Calculated properties

crystal	space group	case	theory	remark	result	lab value
GeSiS2Se2	P1, #1	P1 ordered phase, 58% dissimilar pairs	mBJ	-	calculated band gap 2.52 eV	-
Sc3InGa2N6	Cm, #8	ε_biax = +0.75% in the (001) plane	DFT-PBEsol	-	mean electron mass 0.47 m_e	-
ZrSn2S6	C2/m, #12	ε_biax = -1.5% in the (001) plane	r2SCAN+D3(BJ)	-	calculated band gap 1.13 eV	-
ReWS2Se2	P-6m2, #187	+1% [1-100] uniaxial strain	DFT (LDA)	doubtful: it includes the strain energy of another functional's geometry	energy relative to the unstrained cell 7.874 meV/atom	-
CsRbGe2Cl6	Pm, #6	-1.6% [100] uniaxial strain	DFT-PBEsol	-	energy relative to the unstrained cell 0.622 meV/atom; uniaxial stress, positive in tension -0.269 GPa	-
As8Te9	R-3m, #166	ε_biax = -0.5% in the (0001) plane	PBE+D3(BJ)	-	lattice constant a 4.006 Å; lattice constant c 95.38 Å; density 6.567 g/cm³; mean distance to the nearest neighbour 2.823 Å; shortest distance from As to its first shell of neighbours 2.626 Å; longest distance from As to its first shell of neighbours 2.960 Å	-
BaTi2SnS6	P4/mmm, #123	-	DFT-PBEsol	doubtful	density of states within about 0.2 eV of the Fermi level 0.263 states/eV per atom	-
InGaAsN	I212121, #24	-	DFT-PBEsol	-	energy of formation -0.14 eV/atom	-
zinc-blende BP	F-43m, #216	-	PBE+D3	-	mean electron mass 0.31 m_e	electron mass = 0.67 m_e (zincblende, 300 K)
AuAg2Cd	Fm-3m, #225	-	DFT (r2SCAN)	-	density of states within about 0.2 eV of the Fermi level 0.273 states/eV per atom; mean Fermi velocity 13.99 10⁵ m/s	-
rock-salt ScAs	-	-	DFT-PBE	-	volume 20.7 Å³/atom	volume = 20.39 Å³/atom (diffraction)
GeSiO4	Cmmm, #65	+1% [100] uniaxial strain	MACE-MPA-0 (machine-learned potential)	-	energy relative to the unstrained cell 1.212 meV/atom; uniaxial stress, positive in tension 4.330 GPa	-
LiCuCl2	P3m1, #156	-	rSCAN	-	calculated smallest direct gap 1.911 eV	-
Hf2CN	P4/mmm, #123	ε_biax = +1% in the (100) plane	DFT-PBE	-	volume 12.3 Å³/atom	-
B1 TaC	-	under an applied pressure of 5 GPa	PET-OMAD-S (machine-learned potential)	without LO-TO splitting	top optical phonon 580 cm-1	-
CdBeSSe	Pmm2, #25	-	GW (G0W0@PBE)	-	calculated smallest direct gap 2.564 eV	-